Simulation summary

PET-MAD-S 1.6 (machine-learned potential) predicts that AlGaBiInSb4 [I-4] has a ΔH_f of -0.04 eV per atom.

revTPSS predicts that Ge2Bi2Te5 [Cm] (remark: doubtful: it includes the strain energy of another functional's geometry) has a ΔH_f of -0.13 eV per atom. Measurements on Ge2Bi2Te5 (P-3m1) find a formation enthalpy of -210 kJ/mol (powder, 298 K, EMF of concentration cells).

MACE-MPA-0 (machine-learned potential) gives CuSnO2 [P4mm] (remark: doubtful: it includes the strain energy of another functional's geometry) a ΔH_f of -0.94 eV per atom.

MACE-MPA-0 (machine-learned potential) gives a two-dimensional structure of GeBi2Te4 [R-3m] (1 ML) (remark: doubtful: it includes the strain energy of another functional's geometry) a ΔH_f of -0.21 eV per atom.

DFT (r2SCAN) predicts that Cu3Au-type CdPt3 has a ΔH_f of -0.22 eV per atom.

PET-OMAD-S (machine-learned potential) predicts that InGaSbBi [R3m] has a ΔH_f of 0.00 eV per atom.

DFT-LDA predicts that SnSi7C8 [F-43m] has a ΔH_f of -0.08 eV per atom.

DFT (PBE) predicts that Rb2FCl [Pma2] has a ΔH_f of -2.24 eV per atom.